Simulation summary

Compound & Space group & System & Functional & Calculated minimum vertical band gap [eV] & experimental value \\
\hline
ScZnAlO4 & R3m & (11-20) surface, 8.0 Å film & r2SCAN & 3.758 & - \\
B1 yttrium(III) nitride (001) & - & thickness t = 7.3 Å & LAK & 0.954 & bulk YN (Fm-3m): smallest direct gap = 1.45 eV (powder, optical absorption edge) \\
Mg2Zn2S3Se (11-20) & P3m1 & thickness t = 3.9 Å & r2SCANh & 4.204 & - \\
HfZrO4 & Pc & (010) surface, 10.5 Å film & PBEsol & 3.975 & - \\